{"formula": "Ru2SnSeS2", "sg": "Pc", "case": "+3% uniaxial strain along [010], other dimensions held", "xc": "PBEsol", "mean nearest-neighbour distance [Å]": 2.373, "minimum distance from S to its nearest neighbors [Å]": 2.266, "maximum first-shell bond length around sulfur [Å]": 2.574}
{"formula": "Li2GeMoSe6", "sg": "R-3", "xc": "r2SCAN", "enthalpy of formation [eV per atom]": -0.44}
{"formula": "BiVS4", "sg": "P-6m2", "case": "spins alternating (10-10) planes", "xc": "PBE", "total magnetic moment per atom [μB/atom]": 0.00}
{"formula": "BaPI", "sg": "Cc", "xc": "PBE", "lattice parameter along the a axis [Å]": 10.14, "unit cell dimension b [Å]": 5.082, "lattice constant c [Å]": 9.662, "density ρ [g/cc]": 4.442, "mean nearest-neighbour distance [Å]": 2.874, "interaxial angle β in the conventional cell [deg]": 117.6}
{"formula": "PbAl2SrO6", "sg": "I-42m", "xc": "MACE-MPA-0+D3(BJ) (machine-learned potential)", "enthalpy of formation [eV per atom]": -2.54}
{"formula": "AlBNSb", "sg": "P-6m2", "xc": "PET-MAD-S 1.6+D3(BJ) (machine-learned potential)", "bulk modulus B_0 [GPa]": 66}
{"formula": "ordered NaTa0.5Nb0.5O3", "sg": "R3", "case": "+1.5% isotropic strain within the (0001) plane", "xc": "PBE", "lattice parameter along the a axis [Å]": 5.463, "lattice constant c [Å]": 15.79, "density ρ [g/cc]": 5.076, "mean nearest-neighbour distance [Å]": 2.020, "minimum distance from Na to its nearest neighbors [Å]": 2.415, "maximum first-shell bond length around sodium [Å]": 2.546}
{"formula": "NbZrHf2S8", "sg": "P-4m2", "xc": "PBE", "enthalpy of formation [eV per atom]": -1.18}
{"formula": "nickel monoaluminide (NiAl)", "sg": "P-6m2", "xc": "PBE", "ab-plane ρ × λ [10⁻¹⁶ Ω m²]": 14.22, "ρ_0λ along c [10⁻¹⁶ Ω m²]": 6.524}
{"formula": "dicesium selenide (Cs2Se)", "sg": "P63/mmc", "case": "under 0.5 GPa", "xc": "HSE06@PBE", "calculated direct gap E_g,dir [eV]": 2.866}
{"formula": "bismuth tellurium chloride (BiTeCl)", "sg": "P63mc", "xc": "revPBE+D3(BJ)", "lowest ω_opt(Γ) (< 0 if imaginary) [1/cm]": 25.03}
{"formula": "AlTaAs", "sg": "C2", "xc": "PBEsol", "enthalpy of formation [eV per atom]": -0.30}
{"formula": "InGa2P2As", "sg": "Imm2", "xc": "HSE06@PBE", "calculated E_gap [eV]": 1.50}
{"formula": "PdLi2H4", "sg": "I4/mmm", "xc": "PBE", "calculated E_gap [eV]": 1.34}
{"formula": "KAlSiO4", "sg": "P31c", "case": "-2% biaxial strain in the (0001) plane", "xc": "PBEsol", "remark": "without LO-TO splitting", "highest optical phonon frequency at Γ [1/cm]": 1097}
{"formula": "β-K2SO4-type dibarium silicate", "case": "+1.5% isotropic strain within the (010) plane", "xc": "PET-OMAD-S (machine-learned potential)", "V/N [Å^3/atom]": 16.0, "measured": "unstrained Ba2SiO4 (Pnma): volume 15.84 Å³/atom (diffraction)"}
{"formula": "Co2Ag3", "sg": "R-3m", "xc": "EAM (force field)", "lowest ω_opt(Γ) (< 0 if imaginary) [1/cm]": 55.06}
{"formula": "Cu6PtIr", "sg": "P-6m2", "xc": "PBE", "mean density of states in a window of roughly ±0.2 eV centred on E_F [states/eV per atom]": 0.628}
{"formula": "SnPbSr2O6", "sg": "P4/mmm", "xc": "MACE-MPA-0 (machine-learned potential)", "V/N [Å^3/atom]": 14.8}
{"formula": "zirconium disulphide (ZrS2)", "sg": "I41/amd", "xc": "GFN1-xTB (tight binding)", "remark": "doubtful: it relaxed to a cell whose proportions differ from the given one's by over 8%", "V/N [Å^3/atom]": 24.0}
{"formula": "YSi2TaO8", "sg": "I-4m2", "case": "-2% [100] uniaxial strain", "xc": "SevenNet-l3i5 (machine-learned potential)", "E_strain [meV atom⁻¹]": 5.027, "applied uniaxial stress (σ > 0 for tension) [GPa]": -7.274}
{"formula": "Sc2S2Se", "sg": "P-3m1", "xc": "PBE+D3(BJ)", "C13 [GPa]": 14.15, "C33 [GPa]": 39.91, "C44 [GPa]": 0.65, "ν (Hill average)": 0.417}
{"formula": "ZnFe11O16", "sg": "P-4m2", "xc": "PBE+U", "maximum local spin moment [Bohr magnetons]": 4.320}
{"formula": "FeNi", "sg": "R-3m", "case": "+1.5% isotropic strain within the (0001) plane", "xc": "RPBE", "total magnetic moment per atom [μB/atom]": 1.60, "measured": "unstrained FeNi (alloy, Fm-3m): saturation moment per atom 1.64 μB (magnetic induction)"}
{"formula": "VTaN2", "sg": "P3m1", "case": "under 1.5 GPa", "xc": "PBEsol", "lattice parameter along the a axis [Å]": 3.051, "lattice constant c [Å]": 5.724, "density ρ [g/cc]": 9.354, "mean nearest-neighbour distance [Å]": 1.891, "minimum distance from Ta to its nearest neighbors [Å]": 1.991, "maximum first-shell bond length around tantalum [Å]": 2.102}
{"formula": "Pb3Eu", "sg": "P4/mmm", "xc": "r2SCAN", "enthalpy of formation [eV per atom]": -0.51, "measured": "Pb3Eu (AuCu3 type, Pm-3m): formation enthalpy -41.94 kcal/mol (298 K, DTA)"}
{"formula": "Ni2BaAs2", "sg": "C2/m", "xc": "PET-OMat-S (machine-learned potential)", "V/N [Å^3/atom]": 20.4}
{"formula": "VZrP2Cl2", "case": "free-standing 2D crystal", "xc": "LDA", "remark": "doubtful", "E_vac − E_F [eV]": 5.16}
{"formula": "molybdenum monophosphide (MoP)", "sg": "P-6m2", "case": "+2% isotropic strain within the (0001) plane", "xc": "PBE", "lattice parameter along the a axis [Å]": 3.308, "lattice constant c [Å]": 3.158, "density ρ [g/cc]": 7.043, "mean nearest-neighbour distance [Å]": 2.478, "minimum distance from Mo to its nearest neighbors [Å]": 2.478, "maximum first-shell bond length around molybdenum [Å]": 2.478, "measured": "unstrained MoP (P-6m2): density 7.34 g/cm³; unstrained MoP (hP2, P-6m2): a = 3.23 Å"}
{"formula": "CdPbI4", "sg": "P3m1", "xc": "SCAN", "calculated E_gap [eV]": 2.20}
{"formula": "Pd2Co5Ni", "sg": "P3m1", "case": "+3% equibiaxial strain in (0001), other strain components zero", "xc": "LDA", "mean nearest-neighbour distance [Å]": 2.463, "minimum distance from Co to its nearest neighbors [Å]": 2.405, "maximum first-shell bond length around cobalt [Å]": 2.610}
{"formula": "ordered SnCdSe0.5Te1.5", "sg": "Pmm2", "xc": "rev-vdW-DF2", "maximum first-shell bond length around tin [Å]": 3.218}